Li3Ti5O8 (C2) by r2SCAN → density 4.54 g/cm³, energy above competing phases 43 meV/atom, cohesive energy 5.99 eV/atom, states at Fermi level 0.26 per eV per atom
tetragonal As₂CuGa₃Te₂ (P4̄m2) by HSE06 → theoretical least direct gap 0.93 eV, theoretical band gap with spin-orbit coupling 0.76 eV
cubic AlGe₂S₄ (Fd3̄m) by r2SCAN+rVV10 → density 3.54 g/cm³, energy above competing phases 193 meV/atom, cohesive energy 3.92 eV/atom, states at Fermi level 0.57 per eV per atom
Mg3H4O (R-3m) by HSE06 → theoretical least direct gap 6.00 eV
orthorhombic Co₅Pt (Cmmm) by r2SCAN → density 11.54 g/cm³, energy above competing phases 37 meV/atom, cohesive energy 4.93 eV/atom, states at Fermi level 0.68 per eV per atom
rhombohedral N₂NbSc (R3̄m) by r2SCAN → net moment 0.00 μB/atom
trigonal Cl₈MnV₃ (P3̄m1) by r2SCAN+U+rVV10 → largest atomic moment 4.47 μB, magnetisation 0.00 T, lead of parallel spins over the best other order -20 meV per magnetic atom
Ba3Au3InO6 (R-3m) by TASK → theoretical excess of the least direct gap over the band gap in TASK 0.25 eV
CsBaBiUO7 (Imma), (011) surface by r2SCAN (remark: may be polar) → surface energy 0.72 J/m2
r-boron monosulfide by HSE06+D3 → theoretical least direct gap 4.21 eV, density 2.71 g/cm³, energy above competing phases -85 meV/atom
tetragonal As₂Ba₂CaF₄Zn₂ (I4/mmm), (101) surface by r2SCAN → surface energy 0.64 J/m2
Al5RhTe3O18 (Cmm2), temperature: 300 by r2SCAN → mean lattice thermal conductivity with one isotope of each element at 300 K by the Boltzmann equation in r2SCAN 24.10 W/(m K), share of the heat-carrying phonons' scattering that is by four-phonon collisions at 300 K by the Boltzmann equation in r2SCAN 1.9 %, free path beyond which half of the heat is carried at 300 K by the Boltzmann equation in r2SCAN 106.5 nm
tetragonal O₁₈ReSr₆V₅ (P4/mmm) by r2SCAN → volume 11.5 Å³/atom
cubic B₄O₁₂Si₃ (I4̄3d) by r2SCAN → volume 13.8 Å³/atom
rhombohedral Al₂Na₂Zn₁₅ (R3̄m), wavelength: 633, thickness: 10 by PBEsol → mean absorption of a small sphere in water from 400 to 700 nm 7.2 μm² per μm³, mean absorption of a small sphere in water from 700 to 1350 nm 2.2 μm² per μm³, mean ε2 of the transitions between bands from 800 to 2500 nm 78.5
Ba3V2SeS7 (I213), temperature: 300 by Boltzmann equation in PET-MAD, on a structure that the potential relaxed and DFT didn't → mean width of the phonons, as a share of their frequency, at 300 K by the Boltzmann equation in a learned potential 8.61 %
LaTiSbO6 (P6322) by PBEsol → mean linear thermal expansion at 300 K in the full quasi-harmonic approximation by PBEsol 4.8 10⁻⁶/K, share of the positive part of the expansion at 300 K that modes with a negative Grüneisen parameter cancel, by PBEsol 6 %
rhombohedral B₂C₂Zr₃ (R3̄m) by PBEsol → volume 11.6 Å³/atom
tetragonal HgSnTe₄Zn (P4̄2₁m), temperature: 600, bands: hse06, carriers: electrons, doping: 19 by phonons at Γ and the response to a field (r2SCAN+rVV10) → static permittivity, as AMSET was given it 14.7, polar phonon's effective energy 12 meV
cubic diplatinum silicide (Fm3̄m), (331) surface by r2SCAN → work function 5.15 eV; vs experimental value: Pt2Si (I4/mmm): work function 5.17 eV (photoemission in ultrahigh vacuum)
orthorhombic HfMoV (Imma) by r2SCAN → bulk modulus 184 GPa
rhombohedral C₂Ca₃LaN₆Ta₄ (R3̄m) by r2SCAN → density 8.92 g/cm³, energy above competing phases 143 meV/atom, cohesive energy 6.53 eV/atom, states at Fermi level 0.27 per eV per atom
tetragonal yttrium palladium borocarbide (I4/mmm), (112) surface by r2SCAN → work function 4.11 eV
Li3Rh2 (P63/mmc) by r2SCAN → volume 13.9 Å³/atom
monoclinic ordered CdSb₀.₂₅P₀.₇₅ (Pc) by r2SCAN → bulk modulus 60 GPa
orthorhombic Tc₂Y (Pbcm) by r2SCAN → net moment 0.00 μB/atom
TlAgAlOF5 (Imma) by HSE06 → theoretical band gap 2.11 eV
rutile-type tellurium dioxide by HSE06 → volume 14.3 Å³/atom; vs experimental value: volume 14.50 Å³/atom (diffraction)
orthorhombic K₂SnSi₃O₉·H₂O (P2₁2₁2₁), (120) surface by r2SCAN (remark: may be polar) → surface energy 1.11 J/m2
rhombohedral thallium(I) oxide (R3̄m) by HSE06 with spin-orbit coupling where it matters → mean electron mass 0.19 m_e
tetragonal LaMgN₄NbZn (I4̄) by r2SCAN with independent particles and HSE06's gap, at long wavelengths → long-wave birefringence by independent particles 0.068, long-wave refractive index by independent particles 2.58
orthorhombic As₂Li₂Si (Fdd2) by r2SCAN → density 3.29 g/cm³, energy above competing phases -9 meV/atom, cohesive energy 3.25 eV/atom